DFT results

Within HSE06, KNaP2Zn2 (space group P4mm, #99) is found to have a calculated energy gap of 1.5 eV.
Mg2STe (space group I-42d) (at 3 GPa) was studied in r²SCAN0, where its calculated energy gap equals 4.5 eV.
InMoZn2 (space group P4/mmm, #123) was studied in WC, where its calculated energy gap equals 0.0 eV.
Within HSE06, F3GaV (space group Pm-3m, #221) is found to have a calculated energy gap of 1.8 eV.
Within LC-ωPBE, GeBiF5 (space group C2/c) is found to have a calculated energy gap of 9.1 eV.
RbTaO3 (rubidium tantalate) (space group Cmmm, #65) (on the lattice of KTaO3) was studied in B3LYP, where its calculated energy gap equals 4.0 eV.
rock-salt hafnium nitride (+1.2% uniaxial strain along [111]) was studied in HSE06, where its calculated energy gap equals 0.0 eV. Measurements on unstrained HfN (Fm-3m) find a band gap of 0 eV (a metal, no gap).
Within LDA, AgKPo (space group P4/nmm, #129) is found to have a calculated energy gap of 0.0 eV.
Pt2RuV (space group P4/mmm, #123) was studied in PBEsol+DMFT, where its calculated energy gap equals 0.0 eV.
tetragonal BaTiO3 (space group P4mm) (-0.8% biaxial strain in the (110) plane) was studied in HISS+SOC, where its calculated energy gap equals 4.0 eV. Measurements on unstrained BaTiO3 (P4mm) find a band gap of 3.4 eV.
Within HISS, AgBaNaSSnTe3 (space group P1, #1) is found to have a calculated energy gap of 1.9 eV.
Within HSE06, AlInS3 (space group Cc, #9) is found to have a calculated energy gap of 3.2 eV.
N3WY (space group Pm, #6) was studied in HSE06, where its calculated energy gap equals 1.5 eV.
Within r2SCAN, Mo7Ta (space group Im-3m, #229) is found to have a calculated energy gap of 0.0 eV.
Nb3NiPd2Ti6 (space group Cmmm, #65) was studied in WC, where its calculated energy gap equals 0.0 eV.
Within PBEsol, shcherbinaite (vanadium pentoxide) (+1.5% uniaxial strain along [010]) is found to have a calculated energy gap of 1.8 eV. Measurements on unstrained V2O5 (Pmmn) find a band gap of 2.3 eV.
Within HSE06, LiMoNaS4 (space group I-4, #82) is found to have a calculated energy gap of 2.3 eV.
Within AM05, Ge3N8Zr3 (space group R-3m, #166) is found to have a calculated energy gap of 1.1 eV.
Within TM, Cu3GeN (space group Pm-3m) is found to have a calculated energy gap of 0.0 eV.
Br5CaPd (space group C2/c, #15) was studied in vdW-DF2 (remark: doubtful: it relaxed to a cell whose proportions differ from the given one's by over 8%), where its calculated energy gap equals 0.0 eV.
Within HSE06, AgCa2IO6 (space group R3, #146) (+1.5% uniaxial strain along [1-100]) is found to have a calculated energy gap of 2.8 eV.
Ca2Co3FeP2Si2 (space group C2, #5) (+2.4% biaxial strain in the (001) plane, other dimensions held) was studied in optB88-vdW, where its calculated energy gap equals 0.0 eV.
Within PBEsol, K2O4RbRe (space group I-4, #82) (at 15 GPa) is found to have a calculated energy gap of 2.2 eV.
Within DD-r²SCANH+SOC, CdKNaS2 (space group I-4m2, #119) is found to have a calculated energy gap of 3.3 eV.
BeCu2S3SeSn (space group P1, #1) was studied in evGW@r²SCAN, where its calculated energy gap equals 1.5 eV.
Within HSE06, AsLaTa (space group P4/nmm, #129) (on the lattice of LaZrAs) is found to have a calculated energy gap of 0.0 eV.
BiCoS (space group Pmn2_1, #31) (+2.25% biaxial strain in the (010) plane, other dimensions held) was studied in HSE06 (remark: doubtful), where its calculated energy gap equals 0.4 eV.
HgPb2Te4Zn (space group C2/m, #12) was studied in r²SCAN+rVV10, where its calculated energy gap equals 0.0 eV.
InPdPtZr (space group F-43m, #216) was studied in HSE03, where its calculated energy gap equals 0.0 eV.
Ag3SeF (space group R3) (on the lattice of Ag3SF) was studied in HSE06, where its calculated energy gap equals 1.3 eV.
GaIn2N5Y2 (space group R-3m, #166) was studied in HISS, where its calculated energy gap equals 3.2 eV.
AgAlSSe3Zn2 (space group Cm, #8) was studied in PBEsol, where its calculated energy gap equals 1.2 eV.